## hcp Re (No. 194)
HSE06+D3 results
unit cell dimension a: 2.724 Å
lattice parameter c: 4.404 Å
experimental value: a = 2.76, c = 4.458 Å (293 K)

## cubic BaZrO$_3$
HSEsol results
polycrystalline shear modulus G: 107 GPa
tensile modulus (isotropic): 266 GPa
isotropic Poisson's ratio: 0.247
elastic constant C$_{11}$: 346 GPa
elastic constant C$_{12}$: 90.3 GPa
elastic constant C$_{13}$: 90.3 GPa
experimental value: shear modulus 103 GPa (cubic perovskite), Young's modulus 243 GPa, Poisson's ratio 0.31

## NiPS$_3$ (No. 12), based on the r²SCAN-rVV10 crystal structure
G₀W₀@r2SCAN results
computed smallest direct gap: 2.37 eV
experimental value: optical gap 1.8 eV (roughly, the onset of absorption above weak d–d peaks, between 10 and 400 K, by spectroscopic ellipsometry, on a single crystal)

## RhGa$_3$ (No. 136)
r2SCAN results
cohesive energy E$_{coh}$: 3.91 eV/atom

## rock salt RbCl
r2SCAN0 results
highest Γ phonon frequency (with NAC): 174 1/cm
LO phonon frequency at Γ: 174 1/cm
experimental value: zone-centre LO phonon 171 cm⁻¹ (at 77 or 295 K)

## chalcopyrite CuInTe$_2$, based on the r²SCAN-rVV10 crystal structure
r2SCAN+rVV10 with independent particles and r2SCAN+rVV10's gap results
clamped-ion dielectric permittivity ε(∞): 12.2
experimental value: electronic permittivity 9.2 (chalcopyrite)

## tetragonal Cr$_5$Si$_3$
vdW-DF-cx results
E$_{form}$: -0.32 eV/atom
experimental value: formation enthalpy -270 kJ/mol

## NaOsO3 (Pnma)
r2SCAN, at 300 K with vibrations results
mean atomic volume: 10.9 Å³ per atom

## Zn2Mo3O8 (P63mc)
HSE06+D3 results
E$_{form}$: -1.82 eV/atom

## orthorhombic bixbyite Mn$_2$O$_3$
r2SCAN results
cohesive energy E$_{coh}$: 5.06 eV/atom
experimental value: cohesive energy 4.686 eV per atom (rhombic, 0 K)

## V$_4$O$_7$ (No. 2)
r2SCAN0 results
mean atomic volume: 10.0 Å³ per atom
experimental value: volume 9.82 Å³/atom (diffraction)

## Ce$_6$Si$_4$S$_{17}$ (No. 2), at the r²SCAN equilibrium geometry
HSE06 results
computed band gap E$_g$: 3.58 eV
experimental value: band gap 2.56 eV (triclinic)

## BiMn$_2$O$_5$ (No. 55)
RPBE results
elastic constant C$_{33}$: 228 GPa
elastic constant C$_{44}$: 65.7 GPa
elastic constant C$_{66}$: 59.1 GPa

## LaVO4 (P21/c), on the r2SCAN structure
LC-ωPBE results
computed band gap E$_g$: 10.71 eV
experimental value: optical gap 3.4 eV (roughly, from a Tauc plot that assumes an indirect gap, at room temperature, by diffuse reflectance, on a polycrystal)

## foordite SnNb$_2$O$_6$
BEEF-vdW results
E$_{form}$: -2.39 eV/atom

## Cu2Sb-type Mn$_2$Sb
r2SCAN+D3 results
remark: D3 may have made this false
total magnetic moment per atom: 0.29 μ_B/atom
experimental value: net moment 0.58 μB/atom (roughly, on a bulk sample)